Within DFT-LDA, 1T-niobium(IV) sulfide (space group P-3m1) (under +1% of biaxial strain in the (0001) plane) is found to have an electronic density of states near the Fermi level (within about 0.4 eV) of 0.519 states/eV per atom.

delta-GaSe (space group P63mc) was studied in PBE+D3(BJ), where its a equals 3.779 Å, its c equals 31.82 Å, its calculated density equals 5.019 g/cm^3, its avg. NN distance r_NN equals 2.467 Å and its average interlayer distance d equals 7.955 Å. Measurements on it find a = 3.755, c = 31.99 Å (4-layer polytype, crystal structure determination). Measurements on GaSe (hexagonal, P63/mmc) find a density of 5.03 g/cm³.

The (100) surface plane of ditantalum pentoxide (Ta2O5) (space group Cmmm) (7.7 Å film) was studied in r²SCAN, where its E_vac − E_CBM equals 3.62 eV. In experiments on Ta2O5 (phase not stated), the electron affinity is 3.3 eV.

Within LAK, phosphorus replacing selenium (site 5 of 6) in Mg3Cd2ZnSe6 (space group Cm) (16.7% P) (remark: doubtful: the moment doesn't fit the electron count, so bands are partly filled on this k-mesh) is found to have a calculated width of the largest electronic gap close to E_F of 2.040 eV and a calculated energy separation between the highest filled and lowest empty states of 0.000 eV.